Calculated properties

Ba2 I2 O1 in Cmmm, uniaxial strain ε = -2% along [010] by HSE06@PBE → calculated band gap 3.6 eV
Cd2 Cu2 N1 in P4/mmm, P = 3 GPa by PBE → density of states within about 0.2 eV of the Fermi level 0.352 states/eV per atom
zinc-blende CdS, uniaxial strain ε = +2% along [001] by PBEsol (remark: doubtful) → mean electronic relative permittivity 6.496, long-wavelength refractive index (mean over directions) 2.549; vs expt.: unstrained CdS (hawleyite, F-43m): refractive index 2.5 (at 589 nm); unstrained CdS (zincblende, F-43m): electronic permittivity 5.27
Ga1 In1 S2 in P6̄m2 by r²SCAN+D3(BJ) → volume 24 Å³/atom
MoO3-II in P21/m by LDA → volume 12 Å³/atom; vs expt.: MoO3 (Pnma): volume 12.69 Å³/atom (diffraction)
Ag1 Cu1 In1 in Cm, +3% isotropic strain within the (001) plane by PBEsol → lattice constant a 13.84 Å, lattice constant b 4.602 Å, lattice constant c 7.749 Å, density 9.575 g/cm³, mean distance to the nearest neighbour 2.686 Å, shortest distance from Cu to its first shell of neighbours 2.608 Å
O3 Pb1 Zr1 in Amm2, (001) biaxial strain, ε∥ = +2%, ε⊥ = 0 by HSE06@PBE → calculated smallest direct gap 3.983 eV
zinc-blende GaAs by RPBE → volume 24 Å³/atom; vs expt.: volume 22.59 Å³/atom (diffraction)
Cd1 Hg2 Se2 Te1 in Imm2 by MACE-MPA-0 (machine-learned potential) → volume 26 Å³/atom
Al3 Cr2 Mn1 O9 in P2₁ by PBE+U → net moment 0.3 μB/atom
MgZn2O3 in Imm2, +2% uniaxial strain along [010] by PBE → mean electron mass 0.23 m_e
Na1 Sn2 in Fmmm by PW91 → density of states within about 0.2 eV of the Fermi level 0.435 states/eV per atom, mean Fermi velocity 9.274 10⁵ m/s
Au1 Hf2 in I4/mmm by revPBE → density of states within about 0.2 eV of the Fermi level 0.357 states/eV per atom, mean Fermi velocity 4.906 10⁵ m/s
In4Al2B2Sb3As5 in Amm2 by PBEsol (remark: doubtful: it includes the strain energy of another functional's geometry) → energy of formation 0.0 eV/atom
S1 Sb2 Te2 in R3m by PBEsol+D3(BJ) → shear modulus (Hill average) 31.81 GPa, Young's modulus (Hill average) 79.74 GPa, elastic constant C11 98.54 GPa, elastic constant C12 29.28 GPa, elastic constant C13 39.41 GPa
Co2 Fe1 Pd1 in P4/mmm by PBEsol → volume 12 Å³/atom
w-BAs by LAK (remark: without LO-TO splitting) → top optical phonon 714 cm-1; vs expt.: BAs (zinc blende, F-43m): highest zone-centre phonon 698 cm⁻¹ (single crystal, 294 K, Raman spectroscopy)
Ni1 O7 P2 Rb2 in Cm by PBE+U → largest spin moment on one atom 1.840 μB
Al1 Ba2 Nb1 Se6 in P4/mmm by PBE → density of states within about 0.2 eV of the Fermi level 0.306 states/eV per atom
Te in Pm3̄m by PET-MAD-S 1.6 (machine-learned potential) → volume 32 Å³/atom; vs expt.: Te (P3121): volume 33.99 Å³/atom (diffraction)
Hf1 S4 W1 in P3̄m1, in the WMoS₄ lattice by HSE06 → calculated band gap 0.0 eV
ZrO2 in P42/nmc by CHGNet 0.3.0 (machine-learned potential) → lowest optical phonon at the zone centre (negative if imaginary) -91.80 cm⁻¹
wurtzite CdTe in P63mc by WC → calculated smallest direct gap 0.754 eV; vs expt.: CdTe (P63mc): band gap 1.47 eV (film, UV-Vis absorption)
WC-type NbN, -0.75% isotropic strain within the (112̄0) plane by PBE → lowest optical phonon at the zone centre (negative if imaginary) 513.3 cm⁻¹
NiGa2S2Se2 in C2 by PBEsol → net moment 0.3 μB/atom
Al1 In1 P2 in P4̄m2 by CHGNet 0.3.0+D3(BJ) (machine-learned potential) → volume 22 Å³/atom
Hf3 N5 Ti2 in R3̄m, -2.25% isotropic strain within the (0001) plane by PET-OMAD-S (machine-learned potential) → energy relative to the unstrained cell 13.72 meV/atom, mean in-plane stress, positive in tension -9.670 GPa
NaCl-type ScC by PBE → bulk modulus 155 GPa
Lu4 O4 Se4 Zr1 in C2/m by PBE → density 7.973 g/cm³, mean distance to the nearest neighbour 2.346 Å, lattice constant a 15.37 Å, lattice constant b 3.671 Å, lattice constant c 9.707 Å, β of the conventional cell 117.0 °
Se1 Te1 W1, isolated sheet, strained +2.4% along both in-plane axes by WC → calculated smallest direct gap 1.035 eV
Se10 Ta3 V1 in Cm by PBEsol → shortest distance from Se to its first shell of neighbours 2.314 Å, longest distance from Se to its first shell of neighbours 2.572 Å
Ge1 Si7 in Amm2 by PBEsol → volume 20 Å³/atom